First-principles data

AlB3N4 (P3m1) (-1% biaxial strain in the (11-20) plane) was studied in PET-MAD-S 1.6 (machine-learned potential), where its cell volume per atom equals 6.9 Å^3/atom.
K3Cl2Br (P-6m2, No. 187) (P-6m2 chemical order, 25% hetero-pairs) was studied in GGA-PBE, where its energy relative to the P-6m2 ordering with 38% unlike pairs equals -1.578 meV/atom.
Within GGA-PBEsol, Y2GaInSc2N6 (C2, No. 5) is found to have a formation enthalpy of -1.25 eV/atom.
As measured, SnSb (rhombohedral, incommensurately modulated superlattice, R-3m) has a Debye temperature of 208 K (calorimetric, specific heat). Within GGA-PBE, NaCl-type tin antimonide is found to have a ν_VRH of 0.271, a longitudinal wave speed cL in a polycrystal of 3.580 km s⁻¹, a vt (polycrystal) of 2.006 km s⁻¹ and an elastic Debye temperature θD of 213.4 K.
Within GGA-PBEsol, Sn2GeSi5 (Cm) is found to have a unit-cell edge length a of 8.075 Å, a length of lattice vector b of 8.135 Å, a cell parameter along the c axis of 5.743 Å, a D_calc of 3.966 g/cm³, a ⟨dNN⟩ of 2.442 Å and a β angle of the conventional unit cell of 90.19 °.
Within r²SCAN+rVV10, Ti4SSe5Te2 (Pm, No. 6) is found to have a N(E) within ~0.4 eV of EF of 0.466 states/eV per atom.
Ti3WSi4 (Pmm2, No. 25) (uniaxial strain ε = -1% along [001]) was studied in r²SCAN, where its strain energy equals 0.708 meV/atom and its uniaxial normal stress (compression negative) equals -1.192 GPa.
In experiments on unstrained Rh6B2Sn5 (P-62m), the volume is 15.92 Å³/atom (diffraction). Rh6B2Sn5 (P-62m, No. 189) (uniaxial strain ε = -0.8% along [11-20]) was studied in SevenNet-l3i5 (machine-learned potential), where its cell volume per atom equals 16.7 Å^3/atom.
GaInPAs (P3m1, No. 156) was studied in PET-OMAD-S (machine-learned potential) (remark: without LO-TO splitting), where its highest phonon wavenumber at q = 0 (without LO–TO splitting) equals 311 cm-1.
SnCr2V (Fm-3m, No. 225) was studied in SevenNet-0 (machine-learned potential), where its formation enthalpy equals 0.10 eV/atom.
Cs2AgSbCl6 double perovskite (Fm-3m) was studied in GGA-PBE, where its theoretical lowest direct bandgap equals 2.358 eV.
RuNiCo3 (I4mm) was studied in GGA-PBE (remark: doubtful), where its net spin moment equals 1.33 Bohr magnetons per atom.